First-principles data

| formula | space group | system | experimental value | functional | remark | result |
|---|---|---|---|---|---|---|
| Hg4SrO5 | I4/m | - | - | r²SCAN | - | density 10.71 g/cm³; signed distance to the hull of all other phases (positive above) 148 meV/atom; cohesive energy of the solid 2.62 eV/atom; density of states at the Fermi level 0.14 per eV per atom |
| Ir3SrO6 | C2/m | - | - | r²SCAN | - | shear modulus μ 53 GPa; Young's modulus E 138 GPa |
| Fe2NiRhSbAs7 | P1 | - | - | r²SCAN | - | net spin moment 0.00 Bohr magnetons per atom |
| BiAsS4 | P4/n | - | - | HSE06+D3 | - | average volume per atom 23.2 Å3/atom |
| Ca2Sb2O7 | Fd-3m | ion: O, by: vacancy, directions: 1 | - | a search for hops corrected in HSE06 (with a learned potential, which alone relaxed some or all structures) | here with no correction for the supercell's size | Em(V_O) along the lowest-barrier path (HSE06) 4.41 eV |
| Pt | Im-3m | - | Pt (Fm-3m): cohesive energy 565.7 kJ/mol (heat of sublimation); Pt (cubic, Fm-3m): density 21450 kg/m³ (293 K) | r²SCAN | - | density 20.93 g/cm³; signed distance to the hull of all other phases (positive above) 95 meV/atom; cohesive energy of the solid 5.59 eV/atom; density of states at the Fermi level 0.89 per eV per atom |
| Mn2GeO6 | Pmma | - | - | r²SCAN | - | E_f -1.94 eV/atom |
| Ti16ZrMg15O48 | R3 | - | - | r²SCAN | the magnetic order is undecided | maximum magnetic moment on an individual atom 0.18 μ_B; saturation magnetisation μ_0M_s 0.03 T; absolute value of the spin polarization at EF 98 %; energetic preference for ferromagnetism over the lowest-lying alternative ordering 2.1 meV per magnetic atom |
| NiZnNa2O4 | P2/c | ion: O, by: vacancy, directions: 1 | - | a learned potential (on structures that it relaxed and DFT didn't) | - | Em(V_O) along the lowest-barrier path (MLIP) 1.61 eV |
| CuTaW3Se2S6 | P63mc | - | - | HSE06 | - | calculated bandgap 0.98 eV |
| RuTb18Pb8I18 | P-3m1 | - | - | r2SCAN+rVV10 | - | density 7.29 g/cm³; signed distance to the hull of all other phases (positive above) 18 meV/atom; density of states at the Fermi level 0.21 per eV per atom |
| Ti36AlN40 | P4 | - | - | r²SCAN | - | K0 277 GPa |
| PtPdBa2 | P-3m1 | (10-10) slab | - | r²SCAN | - | surface energy per unit area 0.58 J m-2 |
| Os4Y5Ca7O24 | P1 | - | - | r2SCANh | - | maximum magnetic moment on an individual atom 1.43 μ_B; saturation magnetisation μ_0M_s 0.02 T; energetic preference for ferromagnetism over the lowest-lying alternative ordering -15 meV per magnetic atom |
| Ga2Al8As5P5 | P1 | - | - | HSE06 | - | average volume per atom 21.7 Å3/atom |
| Hf2GeTe2 | P-3c1 | (0001) slab | - | r2SCAN+rVV10 | - | work function Φ 5.14 eV |
| AlTaO4 | I41md | - | - | LDA | - | shear modulus μ 125 GPa; Young's modulus E 320 GPa |
| Ga4Ti7O16 | R-3m | (0001) surface | - | r²SCAN | on the second side of (0001), next to Ga | dissociative adsorption barrier of gas-phase H2 (r2SCAN) 0.78 eV; dissociative chemisorption energy of H2 with fragments on neighbouring sites at the r²SCAN level -0.31 eV; transition-state energy ETS for dissociative adsorption of H2 (r²SCAN) 0.78 eV |
| LiInS2 | I41/amd | - | LiInS2 (Pna21): volume 22.43 Å³/atom (diffraction) | r²SCAN | - | average volume per atom 19.0 Å3/atom |
| Mg3Sr3Sb4 | I-43d | (411) slab | - | r²SCAN | perhaps lowered by a distortion | surface energy per unit area 0.42 J m-2 |
| ThTaMoO6 | Pna21 | gap: HSE06, wavelength: 589, thickness: 500 | - | r2SCAN+U+rVV10 with independent particles and HSE06's gap, where absorption reaches 1 per μm | by direct transitions alone, 0.12 eV above the indirect gap | absorption onset (α = 1 μm⁻¹) 3.02 eV |
| ThCeLa2N4 | P2/m | - | - | r²SCAN | - | average volume per atom 17.7 Å3/atom |
| PbO2 | I4/m | - | PbO2 (P42/mnm): bulk modulus 170 GPa | r²SCAN | - | K0 74 GPa |
| Ni2NaGe2 | I-42m | (001) slab, without spin polarization | - | r²SCAN | - | work function Φ 3.42 eV |
| La4O10 | C2/m | - | - | r²SCAN | - | shear modulus μ 17 GPa; Young's modulus E 46 GPa |
| orthorhombic Mo2ZrO8 | - | - | Mo2ZrO8 (monoclinic, C2/c): density 4.771 g/cm³ (powder, X-ray density, X-ray diffraction) | r²SCAN | - | density 3.42 g/cm³; signed distance to the hull of all other phases (positive above) 8 meV/atom; cohesive energy of the solid 6.13 eV/atom |
| Y3Ni2RhSb3 | Imm2 | (100) surface, no spin | - | r²SCAN | - | surface energy per unit area 1.27 J m-2 |
| MgPt2O4(OH)2 | P63/m | - | - | r²SCAN | - | average volume per atom 16.2 Å3/atom |
| SnGa2ZnCaBaO8 | Pc | - | - | r²SCAN | - | E_f -2.25 eV/atom |
| inverse Heusler GaNiFe2 | - | - | saturation moment per atom 1.222 μB (inverse Heusler, Hg2CuTi type, SQUID magnetometry) | r²SCAN | - | net spin moment 1.33 Bohr magnetons per atom |
| Ga4Ti32Ge8As4O | Amm2 | without spin polarization | - | r²SCAN | - | density 5.92 g/cm³; cohesive energy of the solid 4.87 eV/atom; density of states at the Fermi level 0.523 per eV per atom |
| Ga2PbO4 | Ama2 | - | - | HSE06 | - | calculated bandgap 4.78 eV |